Calculated properties

AuCrS2 [P-3m1]; r²SCAN; magnetization M: 0.75 μ_B/atom
Ga3Al2N3As2 [R3m]; LDA; heat of formation: -0.45 eV/atom
AlB2-type B2Ta [P6/mmm]; r²SCAN; V/N: 9.1 Å^3/atom; vs experiment: volume 8.90 Å³/atom (diffraction)
C6HfTa5 [P-3m1]; r²SCAN; calculated electronic band gap: 0.00 eV
NbO4Ru [Cmmm]; PBE+rVV10L; magnetization M: 0.00 μ_B/atom
BiLi2O6Sb [P4/m]; PET-OMat-S (machine-learned potential); C44: 44.18 GPa
N5V2W3 [P-6m2], +2.4% uniaxial strain along [0001], other dimensions held; vdW-DF-cx; density of states within about 0.2 eV of the Fermi energy: 0.373 states/eV per atom
MgO6Sn2Zn [R3]; GGA-PBEsol; volumetric mass density: 6.161 g/cc; average nearest-neighbor distance: 2.038 angstrom; unit cell dimension a: 5.294 angstrom; c-axis lattice parameter: 14.10 angstrom; average Sn-site bond length (6 nearest neighbors): 2.089 angstrom